Q: What does HSE06 give for KAgBiCl6 in C2?
A: The volume per atom is 33 A^3/atom.

Task: estimate the BLYP result for CaNiC in P42/mmc.
Answer: volume per atom 16 A^3/atom

Q: What does PBEsol give for In2YSi2 in I4/mmm?
A: The volume per atom is 22 A^3/atom.

Task: estimate the PET-MAD-S 1.6 (machine-learned potential) result for NbVN2 in P3m1.
Answer: volume per atom 12 A^3/atom

Q: What does r2SCAN+SOC give for Cu2Ga2STe3 in C2 (biaxially strained by +1% in the (001) plane)?
A: The volume per atom is 25 A^3/atom.

Task: estimate the PBEsol result for Co2NiIn3 in C2/m.
Answer: volume per atom 15 A^3/atom

Task: estimate the MACE-MPA-0 (machine-learned potential) result for m-hafnia.
Answer: volume per atom 12 A^3/atom
Measurements on it find a volume of 11.53 Å³/atom (diffraction).

Q: What does r2SCAN give for Na2ZnOTe in P4/mmm?
A: The volume per atom is 18 A^3/atom.

Q: What does PBEsol give for V4NiPd in Cmmm (biaxially strained by +1.5% in the (001) plane)?
A: The volume per atom is 13 A^3/atom.

Task: estimate the HSE06 result for SrAg4Zn in P-6m2.
Answer: volume per atom 22 A^3/atom

Task: estimate the rVV10 result for W2Sn2Te5Se3 in Pm.
Answer: volume per atom 29 A^3/atom

Task: estimate the PET-MAD-S 1.6 (machine-learned potential) result for In5GaAs2Sb4 in Cm.
Answer: volume per atom 32 A^3/atom